Simulation summary

LaAu4 (I4/mmm) was studied in vdW-DF, where its volume equals 23.3 Å³ per atom.

Within GGA-PBEsol, Zr₂HF (P4̄m2) is found to have a volume of 14.1 Å³ per atom.

Within r2SCAN meta-GGA, Hg3SSe2 (Cc) is found to have a volume of 28.3 Å³ per atom.

Within PET-OMat-S (machine-learned potential), Cs₃Ag₂Cl₃IBr (I4̄m2) is found to have a volume of 40.5 Å³ per atom.

Within HSE06+D3, PdSnSe₄ (C2/m) is found to have a volume of 23.1 Å³ per atom.

Within r2SCAN meta-GGA, ordered Cd₀.₂₅Mg₀.₁₂₅Hg₀.₃₇₅Zn₀.₂₅S (C2) is found to have a volume of 23.7 Å³ per atom.

titania-II (Pbcn) was studied in CHGNet 0.3.0 (machine-learned potential), where its volume equals 10.6 Å³ per atom. Experimentally, TiO2 (P42/mnm) has a volume of 10.38 Å³/atom (diffraction).

Within GGA-PBEsol, Cs₂IrCl₄Br₂ (I4/mmm) is found to have a volume of 30.1 Å³ per atom.

ZnIn₂Se₃S (Cm) was studied in PET-OMat-S (machine-learned potential), where its volume equals 27.5 Å³ per atom.

Within r²SCAN-L, ordered Mg₂Si₀.₅Ge₀.₅O₄ (P3m1) is found to have a volume of 10.6 Å³ per atom.

ordered Mg₀.₂Cd₀.₄Zn₀.₄S (Imm2) was studied in PET-OMAD-S (machine-learned potential), where its volume equals 22.0 Å³ per atom.

Within SevenNet-0 (machine-learned potential), melilite-type Sr₂ZnGe₂OS₆ is found to have a volume of 23.7 Å³ per atom. As measured, it has a volume of 22.92 Å³/atom (293 K, diffraction).

Within GGA-PBEsol, ordered EuRhAl₄Si₀.₅Ge₁.₅ (I4mm) is found to have a volume of 18.0 Å³ per atom.

LaPdGeN (P4/nmm) was studied in GGA-PBEsol, where its volume equals 17.1 Å³ per atom.

ordered Ni₂Sn₀.₅Si₀.₅O₄ (F4̄3m) was studied in MACE-MPA-0 (machine-learned potential), where its volume equals 10.6 Å³ per atom.

AuAg₂InSn (Fmm2) was studied in PET-OMat-S (machine-learned potential), where its volume equals 21.6 Å³ per atom.

YFe₄Ge₂ (P4₂/mnm) was studied in GGA-PBEsol, where its volume equals 13.6 Å³ per atom.

Pb₆STe₅ (P3̄m1) was studied in PET-OMat-S (machine-learned potential), where its volume equals 33.9 Å³ per atom.

La₃Au₃Al₅Ga (Cm) was studied in PET-OMat-S (machine-learned potential), where its volume equals 22.6 Å³ per atom.

Within r2SCAN meta-GGA, Au₂AgIn₂ (Pmmn) is found to have a volume of 21.2 Å³ per atom.

BaPb2Zr3O9 (C2) was studied in SevenNet-l3i5 (machine-learned potential), where its volume equals 15.4 Å³ per atom.

Within N12, NdIrP (I4₁md) is found to have a volume of 19.1 Å³ per atom.

Within PET-OMat-S (machine-learned potential), Cu2GeS3 (Imm2) is found to have a volume of 18.8 Å³ per atom.

Sr2ZnNAs (P21/m) was studied in PET-MAD-S 1.6 (machine-learned potential), where its volume equals 22.6 Å³ per atom.